Computed values

Task: estimate the r2SCAN result for ordered W0.75Mo0.25O3 (I4mm) (-0.8% uniaxial strain parallel to [001]).
Answer: length of lattice vector a 7.521 Å, cell length c 7.900 Å, ρ 6.240 g/cc, ⟨dNN⟩ 1.821 Å, d_min(Mo–first shell) 1.724 Å and d_max from Mo to its first coordination shell 1.895 Å

Task: estimate the PBEsol result for FeCoB2 (Pmn21) ((010) in-plane biaxial strain of +0.75%).
Answer: length of lattice vector a 3.008 Å, unit-cell parameter b 5.168 Å, cell length c 3.953 Å, ρ 7.372 g/cc, ⟨dNN⟩ 1.958 Å and d_min(Co–first shell) 2.079 Å

Q: What does r2SCAN give for TaNb2N3 (Immm) (at 4 gigapascals)?
A: The length of lattice vector a is 3.101 Å, the unit-cell parameter b is 4.386 Å, the cell length c is 9.376 Å, the ρ is 10.65 g/cc, the ⟨dNN⟩ is 2.167 Å and the d_min(Ta–first shell) is 2.137 Å.

Q: What does PBEsol give for K3Ta2NbO9 (P4/mmm)?
A: The length of lattice vector a is 3.986 Å, the cell length c is 11.96 Å, the ρ is 6.260 g/cc and the ⟨dNN⟩ is 2.157 Å.

Q: What does r2SCAN give for ordered In0.75Ga0.25N (Pm) (+2% uniaxial strain parallel to [010])?
A: The length of lattice vector a is 5.566 Å, the unit-cell parameter b is 3.516 Å, the cell length c is 5.959 Å, the ρ is 6.696 g/cc, the ⟨dNN⟩ is 2.057 Å and the d_min(Ga–first shell) is 1.946 Å.

Experiment gives CaCl2 (Pnnm) a = 6.24, c = 4.2 Å (on the paper's own axes) and a density of 2.1 g/cm³ (298 K).
Q: What does PBEsol give for orthorhombic CaCl2 (Pnnm)?
A: The length of lattice vector a is 6.202 Å, the unit-cell parameter b is 6.421 Å, the cell length c is 4.129 Å, the ρ is 2.241 g/cc and the ⟨dNN⟩ is 2.720 Å.

Q: What does r2SCAN give for Hf3Nb2N5 (R-3m) (at 6 GPa)?
A: The length of lattice vector a is 3.137 Å, the cell length c is 38.61 Å, the ρ is 11.98 g/cc, the ⟨dNN⟩ is 2.215 Å, the d_min(N–first shell) is 2.196 Å and the d_max from N to its first coordination shell is 2.240 Å.

As measured, NaBH4 (P42/nmc) has a = 4.332 Å (low-temperature tetragonal, below 190 K, X-ray diffraction). As measured, NaBH4 (phase not stated) has a density of 1.07 g/cm³ (298 K, cubic crystals).
Q: What does PBEsol give for NaBH4 (P42/nmc) (relaxed from P42/nmc)?
A: The length of lattice vector a is 4.260 Å, the cell length c is 5.797 Å, the ρ is 1.194 g/cc, the ⟨dNN⟩ is 1.427 Å and the minimum nearest-neighbour distance for Na is 2.415 Å.

Task: estimate the rev-vdW-DF2 result for CrFeCl4 (Cm) ((001) in-plane biaxial strain of +1.2%).
Answer: length of lattice vector a 6.371 Å, unit-cell parameter b 3.500 Å, cell length c 11.50 Å, ρ 3.236 g/cc, ⟨dNN⟩ 2.425 Å and d_min(Fe–first shell) 2.462 Å

Q: What does PBE give for ordered Ti0.5Zr0.5N (P4/mmm) (at 2 gigapascals)?
A: The length of lattice vector a is 3.142 Å, the cell length c is 4.431 Å, the ρ is 6.345 g/cc, the ⟨dNN⟩ is 2.215 Å, the d_min(N–first shell) is 2.215 Å and the d_max from N to its first coordination shell is 2.222 Å.

As measured, AlTaO4 (Pbcn) has a = 4.473, b = 11.308, c = 4.775 Å (diffraction, on the paper's own axes). As measured, unstrained AlTaO4 (alumotantite, Pbcn) has a density of 7.47 g/cm³.
Q: What does PBEsol give for alumotantite (AlTaO4) (-1% uniaxial strain parallel to [010])?
A: The length of lattice vector a is 4.490 Å, the unit-cell parameter b is 11.19 Å, the cell length c is 4.778 Å, the ρ is 7.526 g/cc, the ⟨dNN⟩ is 1.890 Å and the d_min(Ta–first shell) is 1.917 Å.

Task: estimate the PBE result for Sc2InN3 (P-3m1) (at 3 gigapascals).
Answer: length of lattice vector a 3.238 Å, cell length c 7.827 Å, ρ 5.764 g/cc, ⟨dNN⟩ 2.262 Å, d_min(N–first shell) 2.243 Å and d_max from N to its first coordination shell 2.324 Å

Q: What does PBEsol give for Cs2HgBiF6 (Fm-3m) (at 1 gigapascals)?
A: The length of lattice vector a is 9.487 Å, the ρ is 6.140 g/cc, the ⟨dNN⟩ is 2.486 Å, the d_min(Cs–first shell) is 3.357 Å, the d_max from Cs to its first coordination shell is 3.357 Å and the relative volume change is -2.512 %.

Q: What does PBEsol give for SnTe2 (Fd-3m)?
A: The length of lattice vector a is 11.34 Å, the ρ is 6.807 g/cc and the ⟨dNN⟩ is 2.979 Å.

Q: What does r2SCAN give for AgCuNiSn (R3m) (at 5 GPa)?
A: The length of lattice vector a is 4.319 Å, the cell length c is 21.68 Å, the ρ is 9.920 g/cc, the ⟨dNN⟩ is 2.548 Å, the d_min(Sn–first shell) is 2.495 Å and the d_max from Sn to its first coordination shell is 3.161 Å.

Task: estimate the PBEsol result for LuDyFe4 (F-43m).
Answer: length of lattice vector a 7.030 Å, ρ 10.72 g/cc and ⟨dNN⟩ 2.628 Å

Task: estimate the PBE result for YBiSc2In2N6 (C2) (at 2 GPa).
Answer: length of lattice vector a 5.856 Å, unit-cell parameter b 10.03 Å, cell length c 5.847 Å, ρ 7.238 g/cc, ⟨dNN⟩ 2.287 Å and ⟨d⟩ from the Bi site to its 4 NNs 2.456 Å

Q: What does PBEsol give for LiNbO3-type ZnGeO3 (R3c) (-1% biaxial strain in the (0001) plane)?
A: The length of lattice vector a is 4.984 Å, the cell length c is 13.20 Å, the ρ is 6.527 g/cc, the ⟨dNN⟩ is 1.890 Å, the d_min(O–first shell) is 1.872 Å and the d_max from O to its first coordination shell is 1.964 Å.

Experiment gives Ta2O5 (phase not stated) a density of 8.2 g/cm³ (printed as specific gravity).
Task: estimate the PBEsol result for Ta2O5 (I4/mmm).
Answer: length of lattice vector a 5.229 Å, cell length c 9.548 Å, ρ 5.621 g/cc, ⟨dNN⟩ 1.901 Å, d_min(O–first shell) 1.879 Å and d_max from O to its first coordination shell 1.917 Å

Q: What does PBE+D3(BJ) give for ordered GaSe0.75S0.25 (P3m1) ((0001) in-plane biaxial strain of -2%)?
A: The length of lattice vector a is 3.663 Å, the cell length c is 15.92 Å, the ρ is 4.916 g/cc, the ⟨dNN⟩ is 2.430 Å, the d_min(S–first shell) is 2.372 Å and the d_max from S to its first coordination shell is 2.372 Å.

Measurements on unstrained ZrGeTe (P4/nmm) find a = 3.83, c = 8.6 Å (diffraction). Measurements on unstrained ZrGeTe (tetragonal, P4/nmm) find a density of 7.66 g/cm³ (X-ray density).
Q: What does PBE+D3(BJ) give for ZrGeTe (P4/nmm) (+2.4% uniaxial strain parallel to [001])?
A: The length of lattice vector a is 3.819 Å, the cell length c is 8.697 Å, the ρ is 7.631 g/cc, the ⟨dNN⟩ is 2.836 Å, the d_min(Te–first shell) is 2.935 Å and the d_max from Te to its first coordination shell is 3.425 Å.

Q: What does PBE give for SnSi5 (P3m1) (-1% biaxial strain in the (0001) plane)?
A: The length of lattice vector a is 3.962 Å, the cell length c is 9.891 Å, the ρ is 3.200 g/cc, the ⟨dNN⟩ is 2.395 Å, the d_min(Sn–first shell) is 2.516 Å and the d_max from Sn to its first coordination shell is 2.615 Å.

Task: estimate the PBE result for LiBaBi (P-62m) (-1% uniaxial strain parallel to [0001]).
Answer: length of lattice vector a 8.418 Å, cell length c 5.026 Å, ρ 5.706 g/cc, ⟨dNN⟩ 3.336 Å, d_min(Bi–first shell) 3.202 Å and d_max from Bi to its first coordination shell 3.558 Å

Q: What does PBE give for Si4Ge3C (P-43m)?
A: The length of lattice vector a is 5.300 Å, the ρ is 3.818 g/cc and the ⟨dNN⟩ is 2.169 Å.

Task: estimate the PBEsol result for Li2TiWO6 (R3) (at 6 gigapascals).
Answer: length of lattice vector a 5.000 Å, cell length c 13.63 Å, ρ 5.768 g/cc and ⟨dNN⟩ 1.873 Å

Q: What does r2SCAN give for Fe3SO6 (R3) (at 15 gigapascals)?
A: The length of lattice vector a is 5.069 Å, the cell length c is 13.51 Å, the ρ is 4.899 g/cc, the ⟨dNN⟩ is 1.764 Å, the d_min(Fe–first shell) is 1.817 Å and the d_max from Fe to its first coordination shell is 2.051 Å.

Q: What does rev-vdW-DF2 give for Ge2SbAlTe5 (P3m1) (at 1 gigapascals)?
A: The length of lattice vector a is 4.158 Å, the cell length c is 16.70 Å, the ρ is 6.189 g/cc and the ⟨dNN⟩ is 2.896 Å.

Q: What does rev-vdW-DF2 give for GaAlB2N4 (Imm2)?
A: The length of lattice vector a is 2.913 Å, the unit-cell parameter b is 12.78 Å, the cell length c is 5.037 Å, the ρ is 3.089 g/cc and the ⟨dNN⟩ is 1.673 Å.

Q: What does LDA give for LaNdH6 (R-3m) ((0001) in-plane biaxial strain of +0.75%)?
A: The length of lattice vector a is 3.818 Å, the cell length c is 18.53 Å, the ρ is 6.159 g/cc, the ⟨dNN⟩ is 2.273 Å, the d_min(La–first shell) is 2.349 Å and the d_max from La to its first coordination shell is 2.366 Å.

Q: What does PBE give for Mn3Ge5As6 (I-4)?
A: The length of lattice vector a is 10.54 Å and the cell length c is 10.39 Å.

Q: What does PBE give for Li6CS (P-6m2) (-1.5% biaxial strain in the (0001) plane)?
A: The length of lattice vector a is 3.933 Å, the cell length c is 7.234 Å, the ρ is 1.469 g/cc, the ⟨dNN⟩ is 2.160 Å, the d_min(S–first shell) is 2.271 Å and the d_max from S to its first coordination shell is 2.741 Å.

In the lab, MgSiO3 (Pnma) shows a = 4.93, b = 6.899, c = 4.778 Å (diffraction, on the paper's own axes). In the lab, unstrained MgSiO3 (bridgmanite, GdFeO3-type perovskite, Pnma) shows a density of 4.1 g/cm³.
Task: estimate the PBEsol result for bridgmanite (MgSiO3) (Pnma) (+0.75% uniaxial strain along [100]).
Answer: length of lattice vector a 4.981 Å, unit-cell parameter b 6.903 Å, cell length c 4.782 Å, ρ 4.055 g/cc, ⟨dNN⟩ 1.844 Å and d_min(Si–first shell) 1.798 Å